| Formula | Symmetry | Case | Method | Remark | V/N [A^3/atom] | lab value |
|---|---|---|---|---|---|---|
| CsAuBr2 | P4/nmm | - | DFT-PBEsol | doubtful | 33.7 | - |
| Sc$_{3}$Co$_{2}$Zn | P4/mmm | - | PET-OMat-S (machine-learned potential) | not the ground state | 16.4 | - |
| Cs$_{2}$TeO$_{2}$F$_{4}$ | I4/mmm | pressurized to 3 GPa | DFT-HSE06 | doubtful: two programs disagree under PBEsol | 19.5 | - |
| SrNb6O16 | Amm2 | - | r2SCANh | - | 12.8 | - |
| EuMg$_{5}$ | Cmmm | - | DFT-PBEsol | not the ground state | 25.0 | EuMg5 (P63/mmc): volume 28.07 Å³/atom (diffraction) |
| AgAuS$_{2}$ | C2/m | biaxially strained by +0.75% in the (010) plane | r2SCAN+D3(BJ) | - | 20.2 | - |
| KMgBiCl$_{6}$ | P312 | pressurized to 3 GPa | PBEsol+D3(BJ) | - | 25.0 | - |
| Sr2CuO2Cl2 | I4/mmm | - | DFT-r2SCAN | - | 17.7 | volume 17.63 Å³/atom (diffraction) |
| Cu$_{4}$Ag$_{2}$PdIn$_{3}$Sn$_{2}$ | Pm | under uniaxial strain of +3% in the [001] direction | DFT-r2SCAN | - | 19.6 | - |
| BeCdSnO4 | P-421m | - | DFT-PBEsol | - | 12.6 | - |
| V$_{2}$Sn$_{3}$S$_{10}$ | C2/m | - | r2SCAN+D3(BJ) | - | 21.2 | - |
| Sc2In2C | R-3m | - | DFT-PBEsol | - | 19.6 | - |
| Pb$_{7}$STe$_{6}$ | C2/m | - | DFT-r2SCAN | - | 33.6 | - |
| Cs$_{2}$CuSnTeSe$_{3}$ | Cm | - | DFT-HSE06 | - | 34.8 | - |
| Pt$_{2}$AgAuGa$_{4}$ | Pm | biaxially strained by +1% in the (010) plane | DFT-HSE06 | - | 16.9 | - |
| CuNi$_{5}$Zn$_{2}$ | I4/mmm | - | MACE-MPA-0 (machine-learned potential) | - | 11.6 | - |
| HfNb$_{3}$O$_{8}$ | R$\bar{3}$m | biaxially strained by -2% in the (0001) plane | DFT-PBEsol | - | 10.2 | - |
| Cu$_{2}$CdSnTe$_{4}$ | I$\bar{4}$2m | under uniaxial strain of +1% in the [110] direction | CHGNet 0.3.0 (machine-learned potential) | - | 31.2 | - |
| NbMo$_{3}$Se$_{7}$Te | P3m1 | biaxially strained by -1% in the (0001) plane | rev-vdW-DF2 | - | 21.0 | - |
| tetragonal MgF$_{2}$ | - | biaxially strained by +3% in the (110) plane | TM | - | 11.3 | unstrained MgF2 (P42/mnm): volume 10.87 Å³/atom (diffraction) |
| PbO$_{2}$ | Pnma | - | DFT-r2SCAN | - | 13.4 | PbO2 (P42/mnm): volume 13.88 Å³/atom (diffraction) |
| Fe$_{2}$PtNi$_{9}$ | Cmmm | under uniaxial strain of -1.5% in the [001] direction | DFT-PBEsol | - | 10.9 | - |
| C$_{15}$H$_{15}$N$_{3}$O$_{2}$ | P$\bar{1}$ | pressurized to 4 GPa | SevenNet-0+D3(BJ) (machine-learned potential) | - | 7.5 | C15H15N3O2 (P-1) at ambient pressure: volume 9.46 Å³/atom (120 K, diffraction) |
| Nb4W2CoAg | R-3m | - | DFT-r2SCAN | - | 16.6 | - |